DFT results

formula & symmetry & case & method & remark & result & observed \\
\hline
orthorhombic Pt-Cu compound Pt3Cu & Pmmm & - & PBEsol & - & mean density of states in a window of roughly ±0.2 eV centred on EF 1.345 states/eV per atom; average Fermi velocity 2.719 10⁵ m/s & - \\
tetragonal Mn-Fe compound MnFe3 & P4/mmm & (110) biaxial strain, ε = +2% & rSCAN & - & mean density of states in a window of roughly ±0.2 eV centred on EF 0.945 states/eV per atom; average Fermi velocity 3.194 10⁵ m/s; DOS spin polarization near EF -52.92 %; largest local spin magnetic moment μ_spin 3.177 μB & - \\
B2 MgAg & Pm-3m & - & r²SCAN & - & mean density of states in a window of roughly ±0.2 eV centred on EF 0.264 states/eV per atom; average Fermi velocity 13.80 10⁵ m/s; GH 31.41 GPa; VRH-averaged elastic modulus E 82.30 GPa; elastic stiffness c11 89.74 GPa; elastic stiffness c12 63.44 GPa & C11 = 83.8 GPa (single crystal, 300 K, ultrasonic pulse-echo), C12 = 56 GPa (B2, single crystal, 298 K) \\
orthorhombic NbGeO4 & Cmmm & - & LDA & - & mean density of states in a window of roughly ±0.2 eV centred on EF 0.256 states/eV per atom & - \\
orthorhombic W-Mo compound WMo2 & Fmmm & shear strain of +2.4% between the [100] and [001] directions & PBEsol & - & mean density of states in a window of roughly ±0.2 eV centred on EF 0.572 states/eV per atom; average Fermi velocity 7.289 10⁵ m/s; strain energy per atom 3.450 meV/atom; shearing stress 2.957 GPa & - \\
tetragonal Co-Pt-Ni compound Co3Pt2Ni3 & P-4m2 & - & PBEsol & - & mean density of states in a window of roughly ±0.2 eV centred on EF 1.257 states/eV per atom; DOS spin polarization near EF -64.17 %; largest local spin magnetic moment μ_spin 1.766 μB & - \\
cubic Mn3AsC & Pm-3m & - & PBEsol & not the ground state & mean density of states in a window of roughly ±0.2 eV centred on EF 0.908 states/eV per atom; DOS spin polarization near EF 17.92 %; largest local spin magnetic moment μ_spin 0.937 μB & - \\
Sn3CuO4 & P4mm & -2.4% biaxial strain in the (100) plane & PBE+D3(BJ) & - & mean density of states in a window of roughly ±0.2 eV centred on EF 0.215 states/eV per atom; DOS spin polarization near EF -2.98 %; largest local spin magnetic moment μ_spin 0.450 μB; strain energy per atom 7.681 meV/atom; mean in-plane stress σ∥ (positive = tensile) -2.891 GPa & - \\